First-principles data

Experiment gives Cr2O4Si (Fddd) a volume of 10.89 Å³/atom (diffraction). orthorhombic Cr$_{2}$O$_{4}$Si in Fddd, No. 70 was studied in r²SCAN, where its volume equals 10.9 A^3/atom. Within r2SCAN+U, triclinic Cu$_{8}$Nb$_{4}$O$_{32}$ScSr$_{8}$Y$_{3}$ in P1, No. 1 is found to have a calculated band gap E$_{g}$ of 1.47 eV. A neutral N vacancy defect in monoclinic HfN$_{4}$Ti$_{4}$ in C2/m, No. 12 (N-rich) was studied in r²SCAN, where its formation energy E$_{f}$ equals 3.54 eV. As measured, Au2O3 (Fdd2) has a density of 11.33 g/cm³. orthorhombic Au$_{2}$O$_{3}$ in Fdd2, No. 43 was studied in r²SCAN, where its theoretical density equals 11.08 g cm⁻³, its ΔE vs. competing phases equals -46 meV/atom and its cohesive energy of the solid equals 3.22 eV per atom. a half-Heusler BiMgNi(100) slab (no spin) was studied in r²SCAN, where its γ$_{surf}$ equals 1.05 J m⁻². Dy₅BS₄ in I4/m, No. 87 was studied in r²SCAN, where its theoretical density equals 7.62 g cm⁻³, its ΔE vs. competing phases equals 7 meV/atom and its D(E$_{F}$) equals 0.26 per eV per atom. triclinic La$_{7}$O$_{30}$Ta$_{3}$W$_{4}$ in P-1, No. 2 was studied in HSE, where its calculated band gap E$_{g}$ equals 4.93 eV. Within r2SCAN+rVV10, monoclinic BSe$_{3}$Tl in Cc, No. 9 is found to have a theoretical density of 6.25 g cm⁻³, a ΔE vs. competing phases of -2 meV/atom and a cohesive energy of the solid of 3.64 eV per atom.